First-principles data

| Formula | Symmetry | Case | Method | Remark | Computed band gap E_g [eV] | measured |
|---|---|---|---|---|---|---|
| trigonal Ba2H3I | P-3m1 | - | hybrid DFT (HSE06) | - | 3.1 | - |
| rhombohedral WPb2CaO6 | R3 | - | G0W0 with spin-orbit coupling | - | 3.7 | - |
| tetragonal NbK2OBr5 | P4mm | - | r2SCAN+rVV10 | - | 0.0 | - |
| tetragonal PbSiO4 | I41/amd | - | DD-r2SCANH with spin-orbit coupling | - | 2.6 | - |
| cubic GaAg2LiF6 | Fm-3m | - | hybrid DFT (HSE06) | - | 4.2 | - |
| rhombohedral ZnIn2S4 | R3m | - | hybrid DFT (HSE06) | - | 1.1 | band gap = 2.86 eV (single crystal, optical absorption at room temperature) |
| K2BaBr4 | I-42d | - | hybrid DFT (HSE06) | - | 5.7 | - |
| tetragonal OsTc2Ta2Zr | P4mm | - | DFT (r2SCAN) | - | 0.0 | - |
| tetragonal ScMg4PS4 | P42/m | - | hybrid DFT (HSE06) | - | 1.5 | - |
| Ti3Be2B4C2 | P-3m1 | - | DFT (r2SCAN) | - | 0.0 | - |
| orthorhombic SiH | Pnma | - | hybrid DFT (HSE06) | - | 2.1 | - |
| fergusonite NbSmO4 | - | - | hybrid DFT (HSE06) | 4f levels left out | 5.2 | band gap = 4.95 eV (monoclinic fergusonite, powder, UV-vis diffuse reflectance) |
| tetragonal LiF | I41md | - | hybrid DFT (HSE06) | - | 8.4 | LiF (NaCl structure, Fm-3m): band gap = 13.6 eV |
| trigonal KGeSiH | P-3m1 | - | G0W0 with spin-orbit coupling | - | 2.4 | - |
| monoclinic VO3H2 | C2/c | - | r2SCAN+D4 | - | 1.2 | - |
| orthorhombic PdSr2LiH5 | Pmmm | - | r2SCAN+rVV10 | - | 0.0 | - |
| monoclinic Cr2Na2O7 | C2/m | - | hybrid DFT (HSE06) | - | 3.9 | - |
| orthorhombic AgRb2P | Cmcm | - | r2SCAN+rVV10 | - | 1.4 | - |
| RbBaInAs2 | Ima2 | - | hybrid DFT (HSE06) | - | 1.7 | - |
| orthorhombic VThN3 | Ima2 | - | hybrid DFT (HSE06) | - | 1.7 | - |
| monoclinic In4ScP5S20 | C2 | nonmagnetic calculation | r2SCAN+rVV10 | - | 2.3 | - |
| orthorhombic BiSeBr | Pnma | - | r2SCAN+rVV10 | - | 1.6 | optical gap = 1.5 eV (light polarised E parallel to c) |
| Ba3SnO | P63/m | - | hybrid DFT (HSE06) | - | 0.7 | - |
| BaPbMo2O8 | I-4 | - | DD-r2SCANH with spin-orbit coupling | - | 5.1 | - |